Task: estimate the PBEsol result for Ni1 O6 Sr1 Te1 (#149) (remark: doubtful).
Answer: static relative permittivity 10.8

Q: What does PBEsol give for Mg2Ta2O7 (C2/m)?
A: The static relative permittivity is 14.3.

Q: What does PBEsol give for Cs2AgBiBr6 (Fm-3m)?
A: The static relative permittivity is 15.0.

Task: estimate the PBEsol result for SiP2O7 (P63/m) (+1% biaxial strain in the (0001) plane).
Answer: static relative permittivity 6.0

Task: estimate the PBEsol result for Li1 Na1 S4 V2 (#164) (remark: doubtful).
Answer: static relative permittivity 16.8

Q: What does PBEsol give for Bi1 Ca2 I1 (#156)?
A: The static relative permittivity is 10.2.

Q: What does PBEsol give for Cl4 Cs2 O2 U1 (#12)?
A: The static relative permittivity is 7.0.

Q: What does PBEsol give for tetragonal rutile SnO2 (remark: doubtful)?
A: The static relative permittivity is 12.3.
When it is measured, the static permittivity is 13 (cassiterite, natural mineral, dielectric-liquid separation method).

Task: estimate the PBEsol result for Ba1 Hg1 I2 O2 Pb1 (#8).
Answer: static relative permittivity 17.5

Task: estimate the PBEsol result for B3 N1 P2 (#156) (remark: doubtful).
Answer: static relative permittivity 10.3

Task: estimate the PBEsol result for O6 Pb1 Sb2 (#162).
Answer: static relative permittivity 16.2

Q: What does PBEsol give for ordered Sr0.75Ca0.25O (#65)?
A: The static relative permittivity is 20.6.

Task: estimate the PBEsol result for Al1 In1 Pt2 Ta2 (#115) (remark: doubtful).
Answer: static relative permittivity 28.6

Task: estimate the PBEsol result for Cs2TeCl4Br2 (I4/mmm).
Answer: static relative permittivity 7.8

Q: What does PBEsol give for Cs4CdAs2 (R-3m) (remark: doubtful)?
A: The static relative permittivity is 9.3.

Task: estimate the PBEsol result for Ba2Si3O8 (P21) (+1.5% biaxial strain in the (001) plane).
Answer: static relative permittivity 10.3
When unstrained Ba2Si3O8 (P21/c) is measured, the static permittivity is 8.2 (polycrystal, 98.6% dense, Hakki-Coleman resonator).

Task: estimate the PBEsol result for CaSc2O4 (Fd-3m).
Answer: static relative permittivity 17.7

Q: What does PBEsol give for C1 N1 Na1 O1 (#160) (pressurized to 12 GPa)?
A: The static relative permittivity is 3.5.

Q: What does PBEsol give for Be1 Mg1 Se4 Zn2 (#121)?
A: The static relative permittivity is 9.1.

Task: estimate the r²SCAN result for Na2Ba2UO2S4 (P-1).
Answer: static relative permittivity 12.9

Task: estimate the PBEsol result for SrTiIrAl (F-43m) (remark: doubtful).
Answer: static relative permittivity 62.6

Q: What does r²SCAN give for O7 P2 Zn2 (#14)?
A: The static relative permittivity is 8.8.
Experiment gives O7 P2 Zn2 (α, C2/c) a static permittivity of 7.5 (ceramic, microwave frequency).

Q: What does PBEsol give for Au1 F5 Mg1 (#2)?
A: The static relative permittivity is 5.0.

Task: estimate the PBEsol result for Cs2 H6 Si1 (#225).
Answer: static relative permittivity 6.3

Task: estimate the N12 result for Pt2 Si2 Ti1 Zr1 (#115) (remark: doubtful).
Answer: static relative permittivity 21.7

Task: estimate the PBEsol result for Ge1 O6 Ta1 Y1 (#149).
Answer: static relative permittivity 21.4

Task: estimate the PBEsol result for monoclinic Ba2BiTaO6 (-1% axial strain in the [100] direction).
Answer: static relative permittivity 67.1

Q: What does PBEsol+D3(BJ)-ATM give for Ca1 F1 O1 (#12)?
A: The static relative permittivity is 8.1.

Q: What does PBEsol give for Li5 P1 Te1 (#123)?
A: The static relative permittivity is 22.1.

Task: estimate the PBEsol result for Cd2 O5 U1 (#15) ((001) in-plane biaxial strain of +2%).
Answer: static relative permittivity 15.2

Q: What does r2SCAN+D4 give for Bi3 Mg4 Rb1 (#123) (remark: doubtful)?
A: The static relative permittivity is 15.2.

Task: estimate the PBEsol result for Ag1 K5 O2 Po1 (#123).
Answer: static relative permittivity 7.5